First-principles data

monoclinic ordered TiCl1.5I1.5 (space group Pm) by PBE+D2 => density of states within about 0.4 eV of the Fermi level 0.519 states/eV per atom, largest spin moment on one atom 0.075 μB
rock-salt LuN, (001) surface, slab thickness = 14.3 Å by PET-MAD-S 1.6 (machine-learned potential) => surface energy 1.53 J/m2
trigonal ordered Ga0.5Al0.5P (space group P3m1) by DFT-PBE => formation energy -0.52 eV/atom
trigonal PbGe11 (space group P3m1), neutral V_Ge (site 3 of 11), Ge-rich limit, 48-atom supercell by TPSS (remark: doubtful: it includes the strain energy of another functional's geometry) => formation energy -0.73 eV
β-HgS (space group F-43m), (110) surface, slab thickness = 12.5 Å by HSE03 => calculated smallest direct gap 1.048 eV [experimental value: HgS (F-43m): optical gap 0.54 eV (film, absorption edge from transmission and reflection)]
BiKS2, (11-20) film, approximately 10 Å thick, with Rb on the outermost K sites by HSE06@PBE => calculated band gap 1.87 eV
hexagonal LiMgP (space group P-62m), (10-10) surface, slab thickness = 22.7 Å by RPBE (remark: doubtful: it includes the strain energy of another functional's geometry) => surface energy 0.81 J/m2
orthorhombic Al6AgZn2Nb4Si3 (space group Pmm2) by DFT-PBE (remark: doubtful: the cell and its end members may not have kept one structure) => energy of mixing from Nb4Zn3Al6Si3 and Nb4Ag3Al6Si3 in the Pmm2 structure 22.63 meV/atom